Task: estimate the vdW-DF-cx result for a 2D sheet of WSSe [P-3m1] (number of layers: 2) (remark: doubtful).
Answer: E$_{vac}$ − E$_{VBM}$ 4.5 eV

Q: What does PBEsol give for the (10-10) surface of LiSbTe2 [P-3m1] (11.1 Å film)?
A: The E$_{vac}$ − E$_{VBM}$ is 5.0 eV.

Task: estimate the PBE+D3(BJ) result for a 2D sheet of BiSbSe$_{3}$ [R3m] (number of layers: 2) (remark: doubtful).
Answer: E$_{vac}$ − E$_{VBM}$ 5.3 eV

Task: estimate the r2SCAN+D3(BJ) result for a 2D sheet of beta-gallium selenide (number of layers: 3).
Answer: E$_{vac}$ − E$_{VBM}$ 5.6 eV
Measurements on GaSe (P-6m2) find an ionisation energy of 5.4 eV (ultraviolet photoemission in ultrahigh vacuum).

Task: estimate the PBE result for a (11-20)-oriented CuPt-ordered InGaSb$_{2}$ surface [R3m] (9.1-Å-thick slab).
Answer: E$_{vac}$ − E$_{VBM}$ 4.6 eV

Q: What does LAK give for a (001)-oriented ScInN$_{2}$ surface [I4$_{1}$/amd] (4.5-Å-thick slab)?
A: The E$_{vac}$ − E$_{VBM}$ is 3.9 eV.

Q: What does PBEsol+U give for the (110) surface of HfTiO4 [I41md] (4.7 Å film)?
A: The E$_{vac}$ − E$_{VBM}$ is 7.8 eV.

Q: What does r2SCAN give for a 2D sheet of BaSr$_{3}$F$_{4}$I$_{4}$ (remark: doubtful)?
A: The E$_{vac}$ − E$_{VBM}$ is 7.1 eV.